Simulation summary

Task: estimate the DFT (r2SCAN) result for Hf$_{3}$Ti$_{5}$N$_{8}$ (#10) (biaxially strained by +3% in the (001) plane, cell otherwise fixed).
Answer: density of states within about 0.4 eV of the Fermi level 0.420 states/eV per atom, energy relative to the unstrained cell 34.97 meV/atom and mean in-plane stress, positive in tension 17.36 GPa

Task: estimate the r2SCAN0 result for Cd2MgSe3 (P3m1) (+1.5% uniaxial strain along [1-100]).
Answer: theoretical smallest direct gap 2.962 eV

Q: What does DFT-PBEsol give for TiTaO$_{4}$ (#36) (under 5 GPa)?
A: The magnetic moment is 0.17 μB per atom.

Task: estimate the DFT (r2SCAN) result for NaScAl4 (Pm).
Answer: density of states within about 0.2 eV of the Fermi level 0.450 states/eV per atom

Q: What does TPSS give for BaNi$_{2}$Sb$_{2}$O$_{8}$ (#146)?
A: The largest spin moment on one atom is 1.539 μB.

Task: estimate the PET-OMAD-S (machine-learned potential) result for MgPbO2 (P4/nmm) (-1.6% uniaxial strain along [001]).
Answer: energy relative to the unstrained cell 0.654 meV/atom and uniaxial stress, positive in tension -0.830 GPa

Task: estimate the DFT-PBEsol result for CaYbMg$_{4}$Bi$_{4}$ (#12).
Answer: mean distance from the Ca site to its 6 nearest neighbours 3.258 Å

Q: What does r2SCAN+rVV10 give for MoCl$_{6}$ (#229)?
A: The electron effective mass is 2.35 electron masses.

Q: What does PET-OMAD-S (machine-learned potential) give for ZrTiC2 (P-6m2)?
A: The formation energy is -0.77 eV per atom.

Task: estimate the DFT-PBEsol result for Ti2N2O (Cmc21) (-1% biaxial strain in the (100) plane).
Answer: theoretical smallest direct gap 2.195 eV

Task: estimate the SevenNet-0 (machine-learned potential) result for In$_{5}$Al$_{3}$P$_{8}$ (#160) (R3m ordering, 25% unlike pairs).
Answer: elastic constant C44 25.34 GPa

Task: estimate the SevenNet-l3i5 (machine-learned potential) result for In2Ga3Sb5 (R3m) (-2% biaxial strain in the (0001) plane).
Answer: energy relative to the unstrained cell 5.047 meV/atom and mean in-plane stress, positive in tension -1.236 GPa

Task: estimate the RPBE result for an ultrathin sheet of BiOI (uniaxial ε = +2% along the shortest lattice translation).
Answer: electron affinity 4.48 eV

Task: estimate the DFT-PBEsol result for VW$_{3}$ (#65) (biaxially strained by +0.5% in the (001) plane).
Answer: longest distance from W to its first shell of neighbours 3.153 Å and strain normal to the (001) plane -0.473 %

Task: estimate the DFT-PBE result for RbCuVN$_{2}$ (#115).
Answer: density of states within about 0.2 eV of the Fermi level 0.361 states/eV per atom, spin polarisation near the Fermi level 73.87 % and largest spin moment on one atom 0.968 μB

Experimentally, unstrained Li3N (P6/mmm) has a static permittivity of 10.5 (in the basal plane, infrared reflectivity).
Q: What does DFT (r2SCAN) give for alpha-Li$_{3}$N (biaxially strained by +2% in the (0001) plane, cell otherwise fixed)?
A: The static dielectric constant is 10.6.

Q: What does GFN1-xTB (tight binding) give for B5NP4 (Cm) (-3% uniaxial strain along [010])?
A: The theoretical band gap is 1.76 eV.

Task: estimate the GFN1-xTB (tight binding) result for In3GaN4 (P3m1) (+3.6% biaxial strain in the (10-10) plane).
Answer: volume 16.8 Å³ per atom

Task: estimate the DFT (r2SCAN) result for Mo4IrPt2Ag (Pmm2) (+0.75% biaxial strain in the (001) plane).
Answer: lattice constant a 2.763 Å, lattice constant b 4.524 Å, lattice constant c 9.869 Å, density 14.46 g/cm³, mean distance to the nearest neighbour 2.757 Å and shortest distance from Ir to its first shell of neighbours 2.746 Å

Task: estimate the DFT (LDA) result for BZrN$_{2}$Cl (#119).
Answer: lowest optical phonon at the zone centre (negative if imaginary) 172.8 cm⁻¹, mean electronic relative permittivity 6.645, long-wavelength refractive index (mean over directions) 2.578 and birefringence (extraordinary less ordinary index) 0.029

Q: What does PET-MAD-S 1.6 (machine-learned potential) give for MoRh$_{9}$ (#187)?
A: The elastic constant C44 is 84.06 GPa, the Poisson's ratio (Hill average) is 0.310, the longitudinal speed of sound in a polycrystal is 5.653 km/s, the transverse speed of sound in a polycrystal is 2.965 km/s and the elastic Debye temperature is 409.9 K.

Q: What does DFT-PBE give for PtNiGe (#194) (remark: doubtful: it includes the strain energy of another functional's geometry)?
A: The formation energy is -0.21 eV per atom.

Q: What does AM05 give for LaNaO2 (R-3m) (at 10 GPa)?
A: The volume is 18.1 Å³ per atom.

Q: What does DFT-PBE give for SnSi$_{4}$Ge$_{5}$ (#160) (biaxially strained by +1% in the (11$\bar{2}$0) plane)?
A: The volume is 23.8 Å³ per atom.